Task: estimate the r2SCAN result for MgW2Ir3 (P4/mmm).
Answer: V/N 15 Å3/atom

Task: estimate the r2SCAN result for Be(OH)2 (P41212).
Answer: V/N 7 Å3/atom
Experimentally, Be(OH)2 (P212121) has a volume of 7.36 Å³/atom (5 K, diffraction).

Task: estimate the r²SCAN+rVV10 result for intermetallic NiBi3 (P2_1/m, No. 11).
Answer: V/N 26 Å3/atom

Q: What does r2SCAN give for intermetallic V7Ga3 (C2/m, No. 12)?
A: The V/N is 14 Å3/atom.

Q: What does r²SCAN+U give for the strontium neptunium hafnium oxide SrNpHfO6 (P-31c, No. 163)?
A: The V/N is 16 Å3/atom.

Task: estimate the r²SCAN+U+rVV10 result for the cesium titanium bromide CsTiBr4 (C2/c, No. 15).
Answer: V/N 37 Å3/atom

Q: What does r2SCAN give for Co2SbAs (Pmma, No. 51)?
A: The V/N is 15 Å3/atom.

Q: What does r2SCAN give for the calcium yttrium rhodium germanide CaYRh4Ge4 (P4/mmm, No. 123)?
A: The V/N is 18 Å3/atom.

Task: estimate the r²SCAN+rVV10 result for Rb2ZrSeS2 (Cmcm, No. 63).
Answer: V/N 31 Å3/atom

Q: What does r2SCAN give for intermetallic YMgAl4 (P-3m1, No. 164)?
A: The V/N is 19 Å3/atom.

Q: What does r²SCAN+U+rVV10 give for NiGa2Cl8 (C2/c)?
A: The V/N is 24 Å3/atom.

Task: estimate the r2SCAN result for intermetallic TiPt2Zn3 (C2/m, No. 12).
Answer: V/N 14 Å3/atom